Simulation summary

Pd2CuGa (P4/mmm) was studied in PET-OMat-S (machine-learned potential), where its elastic constant C44 equals 72.02 GPa, its Poisson's ratio (Hill average) equals 0.333, its longitudinal speed of sound in a polycrystal equals 4.684 km/s, its transverse speed of sound in a polycrystal equals 2.345 km/s and its elastic Debye temperature equals 323.6 K. Within HSE06, intermetallic Nb$_{3}$Pd$_{2}$ (I4/mmm) (+3% biaxial strain parallel to (001), zero out-of-plane strain) is found to have a computed band gap of 0.0 eV. InAl3Bi4 (P3m1) was studied in rev-vdW-DF2, where its lowest optical phonon at the zone centre (negative if imaginary) equals 25.87 cm⁻¹. Within BEEF-vdW, the rubidium thallium potassium hydride Rb$_{2}$TlKH$_{4}$ (Cmmm) is found to have a lowest optical phonon at the zone centre (negative if imaginary) of -136.3 cm⁻¹. intermetallic CaLaPb$_{6}$ (Fm$\bar{3}$m) was studied in rSCAN (remark: doubtful: it includes the strain energy of another functional's geometry), where its energy of mixing from LaPb3 and CaPb3 in the Pm-3m structure equals 3.357 meV/atom. Within PBEsol0, InGa3Sb4 (P-43m) is found to have a computed band gap of 1.1 eV. In experiments on Ga0.75In0.25Sb (alloy, F-43m), the band gap is 0.5 eV (polycrystal, 300 K, electrical and optical). Nb4VCrC2N4 (Cm) (+3% biaxial strain in the (100) plane) was studied in r2SCAN, where its volume equals 11 Å³/atom. Within HSE06, Cd3ZnO4 (P-43m) is found to have a computed smallest direct gap of 1.221 eV. Experiment gives Cd3ZnO4 (alloy, Fm-3m) an optical gap of 2.8 eV. Within r²SCAN+D3(BJ)-ATM, the lithium sodium tantalum oxide Li$_{2}$NaTa$_{3}$O$_{9}$ (P$\bar{3}$m1) (remark: without LO-TO splitting) is found to have a top optical phonon of 1016 cm-1. Within HSE06+BSE, C$_{2}$BrNO (P$\bar{1}$) is found to have a binding energy of the lowest direct exciton of 3.774 eV and an energy of the lowest bright exciton of 2.440 eV. Within HSE06, intermetallic NbV$_{3}$Au$_{4}$ (I4/mmm) is found to have a bulk modulus of 110 GPa. Within r2SCAN, LiBa$_{4}$B$_{3}$N$_{6}$ (Im$\bar{3}$m) is found to have a volume of 17 Å³/atom. Within HSE06, Ga$_{2}$At$_{3}$ (I4$_{1}$/amd) ((110)-plane biaxial strain: +0.75%) is found to have a computed band gap of 0.0 eV. MnCoB (Ima2) was studied in AM05, where its net moment equals 0.7 μB/atom. Within PET-MAD-S 1.6 (machine-learned potential), WTiSiN (Pmm2) is found to have an energy of formation of -0.5 eV/atom. intermetallic Ba$_{2}$Pt$_{3}$Ga (Pmm2) was studied in HSE06, where its bulk modulus equals 67 GPa. the cesium gold iodide Cs$_{3}$Au$_{2}$I (Immm) (-3% strain along [001], no Poisson relaxation) was studied in r2SCAN, where its lowest optical phonon at the zone centre (negative if imaginary) equals 23.35 cm⁻¹. Within HSE06, Ag$_{2}$TeI$_{4}$ (I4/m) ((100)-plane biaxial strain: -1.6%) is found to have a computed band gap of 2.4 eV. Within PBEsol, the magnesium niobium antimonide MgNbSb (P4/nmm) is found to have a lowest optical phonon at the zone centre (negative if imaginary) of 59.08 cm⁻¹. Ca$_{2}$RuIrGaSi (Pmm2) (applied [010]–[100] shear of +2.25%) was studied in LAK, where its density of states within about 0.2 eV of the Fermi level equals 0.260 states/eV per atom. Within r²SCAN+rVV10, HfZrPt$_{2}$Se$_{4}$Te$_{4}$ (C2/m) is found to have a density of states within about 0.4 eV of the Fermi level of 0.198 states/eV per atom, a shear modulus (Hill average) of 26.04 GPa, a Young's modulus (Hill average) of 63.00 GPa, a highest zone-centre vibration of the computed cell of 226.7 cm⁻¹, an energy of mixing from HfPtSe2Te2 and ZrPtSe2Te2 in the P-3m1 structure of 0.219 meV/atom and a Poisson's ratio (Hill average) of 0.210. SrCaMgAsSb (Cmc2$_{1}$) was studied in LDA, where its mean electron mass equals 0.26 m_e. Na2Rh (Fm-3m) was studied in PET-OMat-S (machine-learned potential) (remark: without LO-TO splitting), where its top optical phonon equals 161 cm-1. Within optB88-vdW, GeCrTe$_{3}$ (R$\bar{3}$) is found to have a net moment of 0.6 μB/atom. Experiment gives it a net moment of 0.6 μB/atom (roughly, at 2 K, by SQUID magnetometry, on a single crystal).